Calculated properties

Calculations on S3SeZn4 in #6 (+1.5% strain along [001], no Poisson relaxation) with r2SCAN yield an electron effective mass m* of 0.18 m0.
With PBEsol, we obtain for Pb2ZrSnO6 in Amm2 (+1% biaxial strain in the (001) plane) a lattice parameter a of 4.168 Å, a lattice parameter b of 8.292 Å, a c of 8.237 Å, a D_calc of 8.402 g/cm^3, a mean distance to the closest neighbouring atom of 2.142 Å and a distance from tin to the closest atom in its first coordination shell of 1.997 Å.
With r2SCAN+rVV10, we obtain for GaIn3S2Se2 in #156 a volume of 26.7 Å³/atom.
With r2SCAN, we obtain for a 2D form of BrISr (remark: doubtful) an electron affinity χ of 2.35 eV.
Calculations on O2SbTl in #99 ((001) in-plane biaxial strain of -2.25%, no out-of-plane cell relaxation) with PBE+D3(BJ) (remark: without LO-TO splitting) yield a maximum zone-center phonon frequency (no LO-TO splitting) of 505 cm^-1.
Calculations on InN3Sc2 in #139 (lattice parameters set to YSc2N3 values) with r2SCAN yield an incompressibility of 154 GPa.
Calculations on As7In8P in #146 with PET-OMat-S+D3(BJ) (machine-learned potential) yield a lowest optical-branch frequency at the BZ center (negative for an imaginary mode) of 45.64 cm^-1.
Calculations on BiO2 in #136 (initially in the rutile phase) with r2SCAN+rVV10 yield a volume of 15.3 Å³/atom. In experiments on BiO2 (P21/m), the volume is 23.80 Å³/atom (298 K, diffraction).